Computed values

With r2SCAN+SOC, we obtain for the (10-10) Sr2Pt3Zn6 surface (P-62m, no. 189) (20.0 Å thick film) (remark: doubtful: it includes the strain energy of another functional's geometry) a surface energy of 0.95 J m-2.
Calculations on InGa3Al2P3Sb2As (P1, no. 1) with PET-OMat-S (machine-learned potential) yield a formation energy of -0.26 eV per atom.
Calculations on a sheet of Pb2CdO2I2 (C2/m) (2 layers) with HISS yield a calculated minimum vertical band gap of 3.494 eV and a directional harmonic mean hole mass ⟨1/mh*⟩⁻¹ of 0.958 mₑ.
Calculations on Ir5Ni (P4/mmm, no. 123) with BEEF-vdW yield a density of states within about 0.4 eV of the Fermi energy of 1.132 states/eV per atom.
With r2SCAN+SOC, we obtain for the In_Ag defect (4-fold site) in Sr2Ag3ZnAl4 (C222, no. 21) (1 of 9 replaced) a density of states within about 0.4 eV of the Fermi energy of 0.421 states/eV per atom.
Calculations on RbNaMgO2 (C2/c, no. 15) with DFT-r2SCAN yield an average volume per atom of 15.8 Å³/atom.
Calculations on the H_i^0 defect in V6MnCo (P4/mmm, no. 123) (supercell size: 32 atoms) with r2SCAN-L yield a density of states within about 0.4 eV of the Fermi energy of 0.874 states/eV per atom.
With DFT-r2SCAN, we obtain for the V_O^0 defect (next to 2 Mo and 1 Nb) in NbMoO4 (I-4m2, no. 119) (supercell size: 30 atoms) a density of states within about 0.4 eV of the Fermi energy of 0.282 states/eV per atom.
With DFT-r2SCAN, we obtain for the Al_V defect in VOF2 (Cc, no. 9) (1 of 8 replaced) a total spin magnetic moment of the cell of 6 μB and a maximum local spin moment of 0.814 μB.
With DFT (LDA), we obtain for LaYGa2Al2 (P-3m1) (remark: doubtful: it includes the strain energy of another functional's geometry) a formation energy of -0.62 eV per atom.
With MS-PBEl, we obtain for the V_C^0 defect (next to 4 Nb and 2 Ta) in HfTaNbC3 (P4mm, no. 99) (supercell size: 48 atoms) a density of states within about 0.4 eV of the Fermi energy of 0.284 states/eV per atom.
Calculations on the V_Y^0 defect in YAuBi2 (P4/mmm, no. 123) (32-atom supercell, referenced to the pure elements) with vdW-DF-cx (remark: doubtful: it includes the strain energy of another functional's geometry) yield an E_form of 2.35 eV.
With DFT-r2SCAN, we obtain for Mg4La2NiAu (Amm2, no. 38) a density of states within about 0.4 eV of the Fermi energy of 0.578 states/eV per atom.
Calculations on the V_Ga^0 defect (4-fold site) in Sr2Pt4Ga3As (C222, no. 21) (30-atom supercell, referenced to the pure elements) with r2SCAN+SOC (remark: doubtful: it includes the strain energy of another functional's geometry) yield an E_form of 0.83 eV.
Calculations on Ag5Se2S (Imm2, no. 44) with DFT-HSE06 yield a calculated energy gap of 0.00 eV.
Calculations on the Pd_Sn^0 defect in Pd2CuSn (P4/mmm, no. 123) (supercell size: 32 atoms) with DFT-r2SCAN yield an average displacement of first-nearest-neighbor atoms away from the defect site of -0.021 angstrom and a maximum host-atom displacement Δr_max of 0.111 angstrom.
Calculations on the (110) surface of Cs2TlMnCl6 (Fm-3m) (14.9 Å film) with r2SCAN+rVV10 yield a density of states within about 0.2 eV of the Fermi energy of 0.161 states/eV per atom, a spin polarization near the Fermi level of 100 % and a maximum local spin moment of 4.226 μB.
With DFT (LDA), we obtain for the (11-20) SrMg2Pt surface (R3m, no. 160) (13.8 Å thick film) a work function Φ of 3.27 eV.
Calculations on the W_Mo^0 defect (site 2 of 2) in TaWMo2N4 (C2, no. 5) (24-atom supercell, referenced to the pure elements) with MACE-MPA-0 (machine-learned potential) yield an E_form of 0.30 eV.
With DFT-HSE06, we obtain for the V_Fe^0 defect in FeCo3 (I4/mmm, no. 139) (supercell size: 32 atoms, chemical potential limit: Co-rich) (remark: doubtful: it includes the strain energy of another functional's geometry) an E_form of 0.11 eV.
Calculations on the (110) surface of Pt3Au (Pmmm) (9.1 Å film) with r2SCAN+SOC yield a density of states within about 0.2 eV of the Fermi energy of 1.226 states/eV per atom.
Calculations on RhAl2 (P-62m, no. 189) with optB88-vdW yield a density of states within about 0.4 eV of the Fermi energy of 0.289 states/eV per atom.
Calculations on TaIr2 (Cmmm, no. 65) with MACE-MPA-0 (machine-learned potential) (remark: without LO-TO splitting) yield a highest optical phonon frequency at Γ of 180 cm⁻¹.
Calculations on Co3OsGa (Cm, no. 8) with MACE-MPA-0 (machine-learned potential) yield a transverse acoustic velocity vT in polycrystalline form of 2.651 km/s and an elastic-constant Debye temperature TD of 384.6 K.
With r2SCAN+D3(BJ)-ATM, we obtain for Cd2SnO4 (Pbam, no. 55) an average volume per atom of 12.6 Å³/atom. In the lab, it shows a volume of 12.51 Å³/atom (diffraction).
Calculations on the (100) ZrTaAg surface (P4/nmm, no. 129) (6.8 Å thick film) with DFT-PBEsol yield a surface energy of 2.13 J m-2.
With DFT-HSE06, we obtain for the (100) Ba2Cu3Se2O2 surface (I4/mmm, no. 139) (6.0 Å thick film) (remark: doubtful: it includes the strain energy of another functional's geometry) a surface energy of 0.71 J m-2.
Calculations on the N_O defect in RaSrNiWO6 (F-43m, no. 216) (1 of 24 replaced) with DFT-PBEsol (remark: not the ground state; doubtful: the moment doesn't fit the electron count, so bands are partly filled on this k-mesh) yield a total spin magnetic moment of the cell of 7.667 μB and a maximum local spin moment of 1.633 μB.
With HSEsol, we obtain for TiCuAl2 (Cm, no. 8) a density of states within about 0.4 eV of the Fermi energy of 0.478 states/eV per atom.
With DFT-PBEsol, we obtain for a (110) film of BaCa2Mg (thickness t ≈ 12 Å (ordered-cell indices), Sr substitution at the outermost Ca sites) a density of states within about 0.2 eV of the Fermi energy of 1.219 states/eV per atom.
With DFT-PBEsol, we obtain for Sn substituting for Ga (5-fold site) in LaIrPtGa2 (Cmme) (1 in 12) a unit-cell parameter a of 6.108 angstrom, a unit-cell parameter b of 6.116 angstrom, a c-axis length of 10.20 angstrom, a mean distance between the dopant and its 5 nearest neighbours of 2.606 angstrom and an atomic volume change ΔΩ/Ω0 of 1.429 %.
With DFT-r2SCAN, we obtain for the (100) surface of NbNiGe (Pnma) (9.4 Å film) an average nearest-neighbor distance ⟨dNN⟩ of 2.434 angstrom, a film thickness (nucleus to nucleus) of 9.092 angstrom and a minimum atomic pair distance r_min of 2.282 angstrom.